Calculated properties

We ran r²SCAN on a (0001)-oriented CdMn₂SnO₆ surface [R3] and found that its surface energy σ is 0.8 J/m^2.
When KHg(OCN)₃ [Pnma] is calculated with HSE, the V/N is 18 A^3/atom. In experiments on KHg(OCN)3 (Pnma), the volume is 16.33 Å³/atom (diffraction).
We ran r²SCAN on Ni₃RhAl₄ [P4/mmm] and found that its V/N is 12 A^3/atom.
We ran r²SCAN on CaTi2N3 [P-3m1] and found that its net spin moment is 0.0 μB per atom.
When a (203)-oriented MgHf₂N₃ surface [Pnma] is calculated with r²SCAN, the surface energy σ is 1.5 J/m^2.
When ZnTe [F4̄3m] is calculated with AMSET without the carriers' screening of phonons (r2SCAN's bands fitted to HSE06's, with spin-orbit coupling), the Fröhlich scattering fraction for holes in the impurity-free crystal at 600 K is 94 %, the p-type power factor anisotropy at 600 K (AMSET, best-axis peak over worst-axis value at the same doping) is 1.0, the peak thermoelectric power factor (PF) for holes along the most favorable axis calculated with AMSET at 600 K is 14.7 μW/(cm K²), the σ (p = 10¹⁹ cm⁻³, 600 K, AMSET) is 54 S/cm and the AMSET-calculated mobility at 600 K for a hole concentration of 10¹⁹ cm⁻³ is 34 cm²/(V s).
When a (011̄8)-oriented GeI₂ surface [R3̄m] is calculated with r2SCAN+rVV10, the surface energy σ is 0.2 J/m^2.
When orthorhombic MgGeN2 [Pna21] is calculated with r2SCAN, quasi-harmonic to first order, the r2SCAN-calculated average linear thermal expansivity at T = 300 K is 4.3 ppm/°C, the average linear thermal expansion coefficient from 300 to 1000 K calculated with r2SCAN is 6.0 ppm/°C, the average Grüneisen parameter at 300 K (r2SCAN) is 0.84 and the r2SCAN thermal pressure coefficient at 300 K is 2.01 MPa/K.
When permingeatite (Cu₃SbSe₄) is calculated with r²SCAN, the V/N is 23 A^3/atom. Experiment gives Cu3SbSe4 (I-42m) a volume of 22.59 Å³/atom (diffraction).
We ran r²SCAN on MgZr₅Ru₆ [P3̄m1] and found that its V/N is 17 A^3/atom.
When a (101̄)-oriented Fe₂TiO₅ surface [C2/c] is calculated with r²SCAN, the surface energy σ is 1.0 J/m^2.
We ran r²SCAN on a (130)-oriented Y₄BiS₂ surface [Cmcm] and found that its work function is 3.1 eV.
When stillwellite-type PrGeBO₅ [P3₁] is calculated with HSE (remark: 4f levels left out), the computed minimum vertical gap between the valence and conduction bands is 6.09 eV.
When Sn2Te3 [C2/m] is calculated with r2SCAN+rVV10, the net spin moment is 0.0 μB per atom.
When Rb₃SbO₃ [P2₁3] is calculated with r2SCAN+rVV10, the V/N is 23 A^3/atom.
When NiAs-type ScTe [P63/mmc] is calculated with r2SCAN+rVV10, from the optical spectrum, the conduction-electron plasma energy is 3.19 eV.
We ran G0W0@r2SCAN on Ca₂InGe₂ [P4/mbm] and found that its hot-electron lifetime at 2 eV (G0W0) is 8.6 fs, its inelastic mean free path (IMFP) of 2 eV electrons from G₀W₀ is 4.9 nm, its inelastic mean free path (IMFP) of 5 eV electrons from G₀W₀ is 0.7 nm, its inelastic lifetime τ of 2 eV holes in the G0W0 approximation is 4.5 fs and its hole λ_inel (2 eV, G₀W₀) is 2.4 nm.
When chalcopyrite ZnGeP₂ [I4̄2d] is calculated with r²SCAN, the max. principal κ_L (300 K, BTE, r2SCAN) is 41.46 W m-1 K-1.
When NiAsO₃ [P3̄1m] is calculated with r2SCAN+U, the shear modulus is 50 GPa and the E-modulus is 130 GPa.
When Sr₃CaAu [Cm] is calculated with Meep, on r2SCAN, the contrast of the reticle's dense line/space pattern is 96.2 % and the best focus (BF) difference between two pitches on the photomask is 13.4 nm.
When Gd₃AlO₆ [Cmc2₁] is calculated with r²SCAN (remark: without scattering by spins), the lattice thermal conductivity along the a axis at 300 K from the Boltzmann transport equation with r2SCAN is 4.61 W m-1 K-1, the lattice thermal conductivity along the b axis at 300 K (BTE, r2SCAN) is 3.63 W m-1 K-1, the c-axis lattice thermal conductivity at 300 K from the Boltzmann transport equation with r2SCAN is 5.97 W m-1 K-1, the lattice contribution to the thermal conductivity at 300 K (directional average, single isotope per element, r2SCAN + BTE) is 4.76 W m-1 K-1 and the max. principal κ_L (300 K, BTE, r2SCAN) is 5.97 W m-1 K-1.
When Ba₃Al₅ [P6₃/mmc] is calculated with r²SCAN, the net spin moment is 0.0 μB per atom.
We ran r²SCAN on Nb3Si [I-4] and found that its second-highest principal plasma energy divided by the highest is 1, its planar-surface α_s is 39 %, its light transmittance τ_v of a layer of thickness 10 nm under daylight illumination is 18.6 %, its −Re(ε)/Im(ε) at a wavelength of 555 nm is 0.00, its spectral reflectance at 555 nm is 56 % and its difference in reflectivity between polarization directions at a wavelength of 555 nm is 1 points.
We ran r2SCAN with the coupling to phonons on Ti₄Al₂ON [P3̄m1] and found that its γ (r2SCAN, with SOC correction if any) is 16.60 mJ/(mol K²).
We ran Boltzmann equation in PET-MAD, on a structure that the potential relaxed and DFT didn't, with Sr's mass set to 40.1 on Sr3Ga2Ge4O14 [P321] (temperature: 300, mass of: Sr, mass: 40.1) and found that its κ_C/(κ_P + κ_C) at T = 300 K (MLIP-based phonon BTE, mass substitution on one element) is 16.73 %, its MLP-BTE ratio of four-phonon to total scattering for heat-conducting modes at T = 300 K, with the mass of one atomic species altered is 5.6 %, its mean free path Λ_50 at which the normalized cumulative κ_lat reaches 0.5 (BTE with an ML potential, one element's mass modified, T = 300 K) is 23.3 nm, its a-axis lattice thermal conductivity at 300 K (BTE, machine-learned potential, atomic mass of one element modified) is 2.58 W m-1 K-1, its BTE-calculated LTC along the b axis at 300 K using a machine-learned force field with one element assigned a different mass is 2.58 W m-1 K-1 and its c-axis κ_L at 300 K (MLIP, phonon BTE, one element's mass modified) is 3.41 W m-1 K-1.
When a (001)-oriented Sc₅Se₄S surface [I4/m] is calculated with r²SCAN, the surface energy σ is 0.5 J/m^2.
When Sc₃TaRu₃ [R3m] is calculated with r²SCAN, the theoretical density is 8.28 g cm⁻³, the energy relative to competing phases is 135 meV/atom, the atomization energy per atom is 6.03 eV atom⁻¹ and the DOS at E_F is 0.63 per eV per atom.
We ran r2SCAN+U on CuMg14ZnO16 [Pmmm] and found that its V/N is 9 A^3/atom.
When beta-VO(SO₄) [Pnma] is calculated with r2SCAN+rVV10, the theoretical density is 3.38 g cm⁻³, the energy relative to competing phases is -31 meV/atom and the atomization energy per atom is 5.15 eV atom⁻¹. In experiments on VO(SO4) (α, P4/n), the density is 3.36 g/cm³ (powder, X-ray density).
We ran r²SCAN on Hf5Cu3 [P4/mmm] (remark: the magnetic order is undecided) and found that its net spin moment is 0.1 μB per atom.
We ran r²SCAN on the (10-10) surface of Hf2Pt3Zn [P-3m1] and found that its surface energy σ is 1.6 J/m^2.
When Zr₅In₄Al [P4/m] is calculated with r²SCAN, the redness minus yellowness (a* − b*) is 2.6.